Calculations on Mg₂GeO₄ (Fd3̄m, No. 227) (+1.5% uniaxial strain along [001]) with PET-OMAD-S (machine-learned potential) yield a volume of 10.2 Å³ per atom. Experiment gives unstrained Mg2GeO4 (Fd-3m) a volume of 10.01 Å³/atom (diffraction).
With PBEsol, we obtain for NbSi₂C₃ (I4̄m2, No. 119) a theoretical band gap of 0.00 eV.
With vdW-DF3-opt2, we obtain for SrRu2O6 (P-31m) (+2.25% shear strain between [1-100] and [0001]) (remark: without LO-TO splitting) a highest zone-center phonon frequency of 649 cm⁻¹. Experimentally, unstrained SrRu2O6 (layered hexagonal, Ru honeycomb, P-31m) has a highest zone-centre phonon of 632.5 cm⁻¹ (powder, 300 K, polarized Raman).
With LDA, we obtain for WMoSiGe₃ (Cm, No. 8) a volume of 14.2 Å³ per atom.
Calculations on BaSrSe₂O₆ (R3̄, No. 148) with LDA yield a formation energy of -2.05 eV per atom.
With HSE12s, we obtain for Ta₅Nb (Cmmm, No. 65) a lowest optical phonon at the zone centre (negative if imaginary) of 73.95 cm⁻¹.
Calculations on Fe₄Pt₅ (I4/mmm, No. 139) with PBEsol+DMFT yield a largest lasting moment of a d shell in the paramagnet of 2.724 μB and a largest instantaneous moment of a d shell of 2.910 μB.
With PET-OMAD-S (machine-learned potential), we obtain for cinnabar-type HgTe a lowest optical phonon at the zone centre (negative if imaginary) of 17.03 cm⁻¹.
With PBEsol, we obtain for Al₂NP (P3m1, No. 156) (at 5 GPa) (remark: without LO-TO splitting) a highest zone-center phonon frequency of 668 cm⁻¹.
Calculations on Cd₂SnSiBi₄ (I4̄, No. 82) with r2SCAN+SOC (remark: doubtful: it includes the strain energy of another functional's geometry) yield a formation energy of 0.14 eV per atom.
Calculations on Fe3CoSn8 (P422) with PBEsol (remark: doubtful) yield a lowest optical phonon at the zone centre (negative if imaginary) of 74.35 cm⁻¹.
Calculations on Mg₃Cd₂HgS₆ (P3m1, No. 156) with HSE06 yield a lattice constant a of 4.104 Å, a lattice constant c of 19.88 Å, a density of 3.954 g/cm³ and a mean distance to the nearest neighbour of 2.485 Å.
Calculations on W₄CuAl₃ (P3m1, No. 156) with HSE06 yield a density of states within about 0.2 eV of the Fermi level of 0.454 states/eV per atom.
With HSE06+D3(BJ), we obtain for TiMo₃S₆Te₂ (P3m1, No. 156) (on the lattice of ZrMo3S6Te2) a net magnetic moment of 0.01 μB per atom.
Calculations on Al₂TeSe₄ (I4/m, No. 87) with SOGGA yield a hole mass (harmonic mean over directions) of 0.836 m_e, a shear modulus (Hill average) of 24.40 GPa, a Young's modulus (Hill average) of 56.58 GPa, an elastic constant C11 of 59.31 GPa, an elastic constant C12 of -0.99 GPa and an elastic constant C13 of 12.47 GPa.
Calculations on LaPd₅Al₂ (I4/mmm, No. 139) with HSE06 yield a lowest optical phonon at the zone centre (negative if imaginary) of 78.38 cm⁻¹.
Calculations on wolframite-type NiMoO₄ (-2% biaxial strain in the (010) plane) with MACE-MPA-0 (machine-learned potential) (remark: not the ground state; without LO-TO splitting) yield a highest zone-center phonon frequency of 823 cm⁻¹. Experimentally, unstrained NiMoO4 (P2/c) has a highest zone-centre phonon of 852 cm⁻¹ (polycrystal, 295 K, Raman spectroscopy).
With HSE06+BSE, we obtain for Cs₂P₂SO₅ (Imm2, No. 44) (+2% biaxial strain in the (001) plane, other dimensions held) a binding energy of the lowest direct exciton of 2.510 eV and a refractive index at 589 nm with excitons of 1.671.
With HSE06, we obtain for ZnY3N (Pmmm) a lowest optical phonon at the zone centre (negative if imaginary) of 67.23 cm⁻¹.
Calculations on Hf₃Si₂ (P4/mbm, No. 127) (+0.5% biaxial strain in the (001) plane) with r2SCAN yield a lattice constant a of 7.034 Å, a lattice constant c of 3.643 Å, a density of 10.90 g/cm³, a mean distance to the nearest neighbour of 2.629 Å, a shortest distance from Si to its first shell of neighbours of 2.461 Å and a longest distance from Si to its first shell of neighbours of 2.793 Å. In the lab, unstrained Hf3Si2 (P4/mbm) shows a = 6.982 Å (powder, Debye-Scherrer X-ray diffraction). In the lab, unstrained Hf3Si2 (U3Si2 type, P4/mbm) shows a density of 10.92 g/cm³.
Calculations on Cu₂HgSnTe₂Se₂ (Fmm2, No. 42) with r2SCAN+SOC yield a density of states within about 0.4 eV of the Fermi level of 0.133 states/eV per atom and an energy of mixing from Cu2HgSnTe4 and Cu2HgSnSe4 in the I-42m structure of 16.66 meV/atom.
Calculations on Ti₂SiPTe₂ (P4̄m2, No. 115) with rVV10 yield an elastic constant C33 of 53.78 GPa, an elastic constant C44 of 15.17 GPa and a Poisson's ratio (Hill average) of 0.246.
Calculations on PdAuAgGa (I4̄m2, No. 119) with HSE06 yield a theoretical band gap of 0.00 eV.
Calculations on YMn₂GeSi (I4mm, No. 107) with HSE06 yield a theoretical band gap of 0.00 eV.
Calculations on Y₃Lu₅O₄ (C2, No. 5) with r2SCAN yield a density of states within about 0.4 eV of the Fermi level of 0.529 states/eV per atom.
With r2SCAN, we obtain for Ga₂Al₂As₃Sb (C2, No. 5) (-3% biaxial strain in the (001) plane, other dimensions held) an energy relative to the unstrained cell of 23.97 meV/atom and a mean in-plane stress, positive in tension of -5.609 GPa.
With HSE06, we obtain for L10 AuCu (P4/mmm) (-1% uniaxial strain along [110]) a lowest optical phonon at the zone centre (negative if imaginary) of 130.3 cm⁻¹.
With rev-vdW-DF2, we obtain for PtGeSe (Pca2₁, No. 29) a volume of 19.2 Å³ per atom. Experiment gives it a volume of 18.24 Å³/atom (diffraction).
Calculations on SrCuGe (P63/mmc) with HSE06 yield a formation energy of -0.41 eV per atom.
Calculations on Lu₂S₂Se (Immm, No. 71) with HSE06 yield a formation energy of -2.21 eV per atom.
With PET-OMat-S+D3(BJ) (machine-learned potential), we obtain for Mg₂CdI₆ (C2/m, No. 12) a formation energy of -1.20 eV per atom.
With LDA, we obtain for LaHBrI (R3m, No. 160) (at 2 GPa) a lowest optical phonon at the zone centre (negative if imaginary) of 92.38 cm⁻¹.